DFT results

According to SevenNet-0 (machine-learned potential), hexagonal Mo3Co2Ni intermetallic [No. 187] has a volume per atom of 13.3 A^3/atom.

According to WC, CuPt-ordered AlGaAs2 (under an applied pressure of 1 GPa) has a volume per atom of 22.8 A^3/atom.

According to BEEF-vdW, Ta5Nb3Se4 [I4mm] has a volume per atom of 19.8 A^3/atom.

At the DFT (PBEsol) level, rhombohedral TlSbF6 [No. 148] (remark: doubtful: two programs disagree under PBEsol) shows a volume per atom of 16.6 A^3/atom.

At the DFT (PBEsol) level, orthorhombic strontium palladium platinum germanide Sr2PdPtGe6 [No. 38] shows a volume per atom of 20.2 A^3/atom.

At the PET-MAD-S 1.6 (machine-learned potential) level, cubic aluminum indium selenide Al3InSe4 [No. 221] (uniaxially strained by +0.8% along [110]) shows a volume per atom of 21.3 A^3/atom.

At the DFT (r2SCAN) level, tetragonal WMoRu2 intermetallic [No. 139] shows a volume per atom of 14.6 A^3/atom.

At the GFN1-xTB (tight binding) level, orthorhombic InB4N5 [No. 44] (under an applied pressure of 1.5 GPa) (remark: doubtful: it relaxed to a cell whose proportions differ from the given one's by over 8%) shows a volume per atom of 7.7 A^3/atom.

At the HSEsol level, Ag5In [P-62m] shows a volume per atom of 17.5 A^3/atom.

At the MACE-MPA-0 (machine-learned potential) level, orthorhombic MoNbSi4C6 [No. 25] shows a volume per atom of 11.4 A^3/atom.

According to MACE-MPA-0 (machine-learned potential), HfTi2Fe3Al6 [Imm2] has a volume per atom of 14.1 A^3/atom.

According to DFT (r2SCAN), orthorhombic MgCuAl intermetallic [No. 74] (under an applied pressure of 15 GPa) has a volume per atom of 13.7 A^3/atom.

According to DFT (r2SCAN), BaLiSn [P63/mmc] (remark: doubtful: it relaxed to a cell whose proportions differ from the given one's by over 8%) has a volume per atom of 33.5 A^3/atom.

According to MACE-MPA-0 (machine-learned potential), tetragonal ZrHfGe2As2 [No. 99] has a volume per atom of 18.5 A^3/atom.

According to OFR2, TaMoB2 [Amm2] has a volume per atom of 10.7 A^3/atom.

At the PET-OMat-S (machine-learned potential) level, orthorhombic SiGe [No. 44] shows a volume per atom of 23.2 A^3/atom.

At the DFT (PBEsol) level, tetragonal MgSr5N2Sb2 [No. 139] shows a volume per atom of 25.2 A^3/atom.

According to hybrid DFT (HSE06), rhombohedral InB3N3As [No. 160] has a volume per atom of 10.0 A^3/atom.

At the DFT (r2SCAN) level, tetragonal indium gallium arsenide In4GaAs5 [No. 82] shows a volume per atom of 27.2 A^3/atom.

According to optPBE-vdW, RbZnP [P4/nmm] has a volume per atom of 24.9 A^3/atom.

At the DFT (LDA) level, orthorhombic cesium rubidium iodide CsRb4I5 [No. 71] shows a volume per atom of 46.8 A^3/atom.

At the hybrid DFT (HSE06) level, trigonal BAl3N2P2 [No. 156] shows a volume per atom of 14.1 A^3/atom.

In experiments on unstrained V2MoO8 (Cmm2), the volume is 13.18 Å³/atom (diffraction). At the DFT (PBEsol) level, orthorhombic vanadium molybdenum oxide V2MoO8 [No. 35] (uniaxially strained by -2.25% along [010]) shows a volume per atom of 13.0 A^3/atom.

At the MACE-MPA-0+D3(BJ) (machine-learned potential) level, trigonal Cs3Bi2Cl9 [P-3m1] shows a volume per atom of 34.5 A^3/atom.